DFT results

Crystal, Space group, Case, Method, Remark, Result, measured
MoSeTe, R3m, +4.5% shear strain between [1-100] and [11-20], PET-OMat-S+D3(BJ) (machine-learned potential), -, energy difference ΔE with respect to the unstrained lattice 7.624 meV/atom; shear stress 2.426 GPa, -
Bi-I, -, -, LDA, -, volume per atom 33.6 A^3/atom, "volume 35.07 Å³/atom (78 K, diffraction)"
B1 LaAs, -, -2% (001) biaxial strain, PBEsol, -, lowest zone-centre optic mode frequency (negative when imaginary) 112.3 cm⁻¹, -
AuCu₂Cl₃, "P3m1, no. 156", -, LDA, -, E_form -0.43 eV/atom, -
LuH2Cl, P6/mmm, -, PBE, doubtful: the gap is so narrow that the bands may be crossed or inverted, calculated band gap E_g 0.07 eV, -
W3CrO12, Pmmm, on the lattice of W3MoO12, PBEsol, doubtful, N(E) within ~0.4 eV of E_F 0.393 states/eV per atom, -
Ba₃Ni₄Pb₄, "I4̄3m, no. 217", -, PBE, -, largest on-site spin moment 0.330 μ_B, -
Cs2HgTe2, Pbam, -, HSE06@PBE, -, calculated band gap E_g 2.56 eV, -